{"compound": "tetragonal Ag1 In1 Y4(110)", "space_group": "P4/mmm, #123", "system": "7.5-Å-thick slab", "method": "DFT-r2SCAN", "surface energy [J/m²]": 0.93}
{"compound": "orthorhombic ordered Ta0.5Nb0.5FeB", "space_group": "Amm2, #38", "system": "neutral Nb monovacancy (V_Nb), 30-atom cell, chemical potentials of the pure elements", "method": "DFT-r2SCAN", "formation energy [eV]": 4.47}
{"compound": "hexagonal Au1 Cu1 O2(10-10)", "space_group": "P6_3/mmc, #194", "system": "10.3-Å-thick slab", "method": "optPBE-vdW", "work function [eV]": 6.08}
{"compound": "rhombohedral Rb1 Sc1 Te2", "space_group": "R-3m, #166", "method": "DFT-PBEsol", "elastic Debye temperature [K]": 205.2}
{"compound": "tetragonal ordered YSc1.5In1.5N4", "space_group": "P-4m2, #115", "system": "neutral Y-on-In antisite defect (Y_In) (site 3 of 3), simulation box of 32 atoms", "method": "DFT (LDA)", "calculated widest gap near the Fermi level [eV]": 0.757, "calculated gap between filled and empty levels [eV]": 0.757}
{"compound": "Mo3VS4Te4", "space_group": "Imm2", "system": "neutral Te vacancy (next to 1 Mo and 2 V), 24-atom cell", "method": "DFT-HSE06", "spin polarisation near the Fermi level [%]": -5.16, "net spin moment of the cell [μB]": 2.02, "largest spin moment on one atom [μB]": 1.623}
{"compound": "Cs2GaH4F", "space_group": "P4/mmm", "method": "PBEsol+D3", "volume [Å³ per atom]": 18.8}
{"compound": "TaNb2Ru5", "space_group": "Pbam", "system": "(100) surface, 8.1 Å film", "method": "HISS", "remark": "doubtful: it includes the strain energy of another functional's geometry", "surface energy [J/m²]": 3.38}
{"compound": "Sr8PtBi5", "space_group": "I-4", "system": "neutral Sr interstitial, 28-atom cell", "method": "DFT-r2SCAN", "largest shift of a host atom [Å]": 0.823}
{"compound": "tetragonal Cu2 Ge1(001)", "space_group": "P4/nmm, #129", "system": "11.9-Å-thick slab", "method": "DFT-r2SCAN", "remark": "doubtful", "density of states within about 0.2 eV of the Fermi level [states/eV per atom]": 0.388}
{"compound": "orthorhombic H8 K1 N3", "space_group": "C222_1, #20", "method": "DD-r2SCANH", "calculated widest gap near the Fermi level [eV]": 6.030, "calculated gap between filled and empty levels [eV]": 6.030}
{"compound": "trigonal Au1 Mn6 Ni1 Ta4", "space_group": "P-3m1, #164", "method": "SCAN+rVV10", "calculated band gap [eV]": 0.00}
{"compound": "hexagonal Hf5 In1", "space_group": "P-62m, #189", "system": "substitutional Ti on the Hf site (Ti_Hf) (next to 10 Hf and 2 In), on 1 of 30 sublattice sites", "method": "DFT-HSE06", "density of states within about 0.4 eV of the Fermi level [states/eV per atom]": 0.533}
{"compound": "monoclinic I2 Pd1 Te1", "space_group": "P2_1/m, #11", "system": "ultrathin sheet, 1-layer slab", "method": "TM", "electron affinity [eV]": 5.29}
{"compound": "tetragonal Ba1 Bi1 F1 S2(100)", "space_group": "P4/nmm, #129", "system": "10.5-Å-thick slab", "method": "DFT-HSE06", "electron affinity [eV]": 4.44}
{"compound": "tetragonal Co1 Ge2 Nb1(100)", "space_group": "P4/nmm, #129", "system": "3.7-Å-thick slab", "method": "DFT (LDA)", "density of states within about 0.2 eV of the Fermi level [states/eV per atom]": 0.825}
{"compound": "Cu2Sb-type MnAlGe", "space_group": "P4/nmm", "system": "Ti substituting for Mn, 1 in 8", "method": "TM", "remark": "doubtful: it includes the strain energy of another functional's geometry", "substitution energy [eV]": -0.13}
{"compound": "tetragonal As2 Cd1 Cs2 Sr1", "space_group": "P-4m2, #115", "system": "substitutional Rb on the Cs site (Rb_Cs), on 1 of 8 sublattice sites", "method": "PBEsol+SOC", "substitution energy [eV]": 0.11}
{"compound": "orthorhombic Ge3 Ti5", "space_group": "Fmmm, #69", "method": "DFT-HSE06", "density of states within about 0.4 eV of the Fermi level [states/eV per atom]": 0.750}
{"compound": "monoclinic Pt1 Se1 Te1(001)", "space_group": "P2_1/m, #11", "system": "13.6-Å-thick slab", "method": "DFT-PBEsol", "remark": "doubtful", "density of states within about 0.2 eV of the Fermi level [states/eV per atom]": 0.367}
{"compound": "tetragonal Ge1 Mg3 Pt12", "space_group": "P4/mmm, #123", "system": "substitutional Mn on the Mg site (Mn_Mg) (site 1 of 2), on 1 of 6 sublattice sites", "method": "DFT-r2SCAN", "substitution energy [eV]": 0.42}
{"compound": "rhombohedral Ir4 Zr3", "space_group": "R-3, #148", "system": "substitutional Pt on the Ir site (Pt_Ir) (14-fold site), on 1 of 16 sublattice sites", "method": "DFT (LDA)", "remark": "doubtful: it includes the strain energy of another functional's geometry", "substitution energy [eV]": -0.60}
{"compound": "orthorhombic Ir2 Nb1 Sb2 Y1(010)", "space_group": "Pmn2_1, #31", "system": "9.0-Å-thick slab", "method": "DFT-r2SCAN", "electron affinity [eV]": 3.34}
{"compound": "trigonal S1 Se5 Sn3", "space_group": "P31m, #157", "method": "HSE06+D3(BJ)", "calculated band gap [eV]": 1.46, "experimental value": "S1 Se5 Sn3 (alloy, P-3m1): optical gap 1.41 eV (300 K, piezoreflectance)"}
{"compound": "orthorhombic P1 Ru1 Sb1", "space_group": "Pmn2_1, #31", "method": "DFT-HSE06", "mean electron effective mass [electron masses]": 0.60}
{"compound": "cubic Ag1 Sb1 Te2(110)", "space_group": "Fd-3m, #227", "system": "12.0-Å-thick slab", "method": "DFT-PBEsol", "surface energy [J/m²]": 0.38}
{"compound": "orthorhombic O7 Se1 Te2", "space_group": "Pmn2_1, #31", "system": "ultrathin sheet, 2-layer", "method": "rVV10", "ionization potential [eV]": 8.30}
{"compound": "Ag1 Au1 Mg1 Y1", "system": "slab cut parallel to the (110) plane, about 7 Å thick, with copper in place of the outermost silver", "method": "DFT-r2SCAN", "density of states within about 0.2 eV of the Fermi level [states/eV per atom]": 0.592}
{"compound": "tetragonal BiOCl", "method": "r2SCAN+D3(BJ)", "hole mass (harmonic mean over directions) [m_e]": 1.047}
{"compound": "GaAlSe3", "space_group": "Cmc21", "method": "SCAN", "hole mass (harmonic mean over directions) [m_e]": 0.688}
{"compound": "rhombohedral ordered GaP0.5As0.5", "space_group": "R3, #146", "system": "substitutional Hg on the Ga site (Hg_Ga) (site 3 of 4), Hg doping level: 6.25%", "method": "DFT-r2SCAN", "calculated gap between filled and empty levels [eV]": 0.000}
{"compound": "tetragonal Rh1 Ta4 V3", "space_group": "P4/mmm, #123", "system": "substitutional Mo on the vanadium site (Mo_V) (site 3 of 3), on 1 of 12 sublattice sites", "method": "optB88-vdW", "remark": "doubtful: it includes the strain energy of another functional's geometry", "substitution energy [eV]": -0.39}